crystal; space group; system; functional; remark; result; experimental value
strontium thorium lithium sulfide (Sr2ThLi2S5); C2/m; -; r²SCAN; without LO-TO splitting; highest Γ-point phonon frequency 399 1/cm; -
barium rhodium tantalum oxide (Ba2RhTaO6); Fm-3m; -; GGA-PBEsol; -; average volume per atom 13.0 A^3/atom; -
Fe2Pt2Ga; C2/m; -; GGA-PBEsol; -; net magnetization 1.12 Bohr magnetons per atom; -
Ir2CuAgAl4; C222; -; r²SCAN; -; density of states within about 0.2 eV of the Fermi energy 0.076 states/eV per atom; -
Y-Au-Zn compound Y2Au3Zn; R-3m; -; MACE-MPA-0 (machine-learned potential); -; "elastic stiffness coefficient c44 20.71 GPa; ν_VRH 0.353; polycrystalline longitudinal elastic wave velocity vl 3.156 km/s; polycrystalline transverse sound velocity 1.505 km/s; Debye temperature (elastic) 183.8 K"; -
Al3In2P4Sb; P1; -; SCAN; doubtful: it includes the strain energy of another functional's geometry; mixing energy relative to In5P4Sb and Al5P4Sb in the I-4 structure 4.139 meV per atom; -
Ba2AuO2Cl; R-3m; +1% biaxial strain in the (11-20) plane; r²SCAN; -; ε(0) 8.7; -
ordered Zr2Si0.25Ge0.75; P422; -; MACE-MPA-0 (machine-learned potential); -; "polycrystalline transverse sound velocity 3.330 km/s; Debye temperature (elastic) 405.0 K"; -
beryllium zinc telluride (BeZn5Te6); P3m1; -; PET-MAD-S 1.6 (machine-learned potential); -; ΔHf -0.55 eV atom⁻¹; -
C40 chromium disilicide; P6_222; at p = 5 GPa; r²SCAN; -; "lowest zone-centre optic mode frequency (negative when imaginary) 213.0 1/cm; mean phonon thermal conductivity κph at a temperature of 300 K 31.37 W/(m K); 300 K lattice thermal conductivity (LTC) transverse to the c axis 28.37 W/(m K); lattice thermal conductivity parallel to c (300 K) 37.36 W/(m K); isotropic average of the lattice thermal conductivity tensor at room temperature in the absence of isotopic disorder 33.55 W/(m K)"; CrSi2 (P6222) at ambient pressure: thermal conductivity = 10.6 W/(m K) (293 K), thermal conductivity = 10.5 W/(m K) (single crystal, in the basal plane, 300 K, less the electrons' part), thermal conductivity = 14.5 W/(m K) (single crystal, along c, 300 K, less the electrons' part)
Ta-W compound Ta5W; P-3m1; -; r²SCAN; -; average volume per atom 17.6 A^3/atom; -
O3-cobalt(IV) oxide; -; -; HISS; -; net magnetization 0.33 Bohr magnetons per atom; -
cesium gold iodide (Cs3AuI2); I4/mmm; -; HSE06; -; theoretical minimum direct energy gap 3.406 eV; -
NbO2; R3m; -; HSE06+D3(BJ); -; average volume per atom 11.8 A^3/atom; NbO2 (I41/a): volume = 11.68 Å³/atom (diffraction)
Sn3TeSe8; R-3m; +0.75% shear strain between [11-20] and [0001]; rVV10; -; "density of states within about 0.4 eV of the Fermi energy 0.336 states/eV per atom; E_strained − E_unstrained 0.040 meV per atom; shear stress σs 0.062 GPa"; -
ordered MgSi1.5Ge0.5O5; P-1; -; r²SCAN; -; hole effective mass mh* harmonically averaged over directions 2.995 m_0; -